First-principles data

r²SCAN predicts that MnFe3CoAs4 [#8] has a ΔH_f of -0.1 eV/atom.
r2SCAN+rVV10 predicts that Al2Ge2TeO10 [P42/mnm] has a magnetization M of 0.0 μB/atom.
r²SCAN gives KCa2La2BiFe2TiO12 [#2] a calculated lowest direct bandgap of 1.47 eV.
r²SCAN predicts that WAs6O12 [#148] has a mean atomic volume of 15 Å3/atom.
r2SCANh predicts that Mg11GaSe4S8 [P1] has a magnetization M of 0.0 μB/atom.
r²SCAN gives hexagonal Li2O2 [#194] a ΔH_f of -1.5 eV/atom. In the lab, it shows a formation enthalpy of -151.2 kcal/mol (298 K).
r²SCAN gives the (110) facet of Ba7Cu2Bi [#36] (remark: on (110), next to Ba and Cu) an E_a(N2* dissociation, r2SCAN) of 1.58 eV and a DFT-r2SCAN transition-state energy for bond cleavage in N2 of -0.66 eV.
r²SCAN predicts that BeCN2 [#36] has a calculated lowest direct bandgap of 2.54 eV.
r²SCAN gives neutral V(Sn) in Au4Ga3Sn3 [#156] a total magnetic moment difference (cell with one vacancy minus perfect cell) of 0.00 μB.
r2SCAN+U+rVV10 gives the (111) surface of LaCu2O4 [C2/c] a specific surface energy of 1.3 J m-2.
r²SCAN predicts that CaLa2Al3O9 [#165] has a G of 103 GPa and an E-modulus of 264 GPa.
r²SCAN predicts that Ni2RhPt [#123] has a volumetric mass density of 13.49 g/cm3, a decomposition energy ΔE_d (compound minus competing phases) of 25 meV per atom, a cohesive energy of 5.16 eV/atom and a DOS(E_F) of 1.18 per eV per atom.
r²SCAN predicts that Sr2HfGeO6 [#225] has a mean atomic volume of 12 Å3/atom.
r²SCAN predicts that NiRh2Zn [Fm-3m] has a volumetric mass density of 10.60 g/cm3, a cohesive energy of 4.44 eV/atom and a DOS(E_F) of 0.415 per eV per atom.
HSE gives LiAgMgGaAlS5 [#4] a calculated lowest direct bandgap of 3.67 eV, a volumetric mass density of 3.10 g/cm3 and a decomposition energy ΔE_d (compound minus competing phases) of 15 meV per atom.
r2SCAN+D4 gives BN [#216] a mean atomic volume of 6 Å3/atom. When it is measured, the volume is 5.91 Å³/atom (diffraction).
r2SCAN+rVV10 predicts that CaP2O6N2H6 [#14] has a G of 30 GPa and an E-modulus of 74 GPa.
the study of a defect (r2SCAN, against HSE06's band edges) gives interstitial H in YCu2ScTeSe3 [P63mc] a ΔH_f of the defect at E_F = E_VBM + E_g/2 in its most favorable growth limit of 1.41 eV.
r²SCAN gives the (010) facet of PbSm2ZrO7 [#13] a specific surface energy of 1.1 J m-2.
r²SCAN gives K2W2O7 [#14] a bulk modulus B_0 of 60 GPa.
r²SCAN predicts that Bi2Hf4N3 [#164] has a volumetric mass density of 12.63 g/cm3, a decomposition energy ΔE_d (compound minus competing phases) of 63 meV per atom, a cohesive energy of 6.20 eV/atom and a DOS(E_F) of 0.33 per eV per atom.
r²SCAN predicts that CaSmNi2Ga2 [#99] has a bulk modulus B_0 of 67 GPa.
r²SCAN predicts that RbBa4Nb13O22 [#107] has a G of 92 GPa and an E-modulus of 233 GPa.
HSE predicts that Pr3Al3V2O12 [#230] has a volumetric mass density of 5.44 g/cm3 and a decomposition energy ΔE_d (compound minus competing phases) of 11 meV per atom.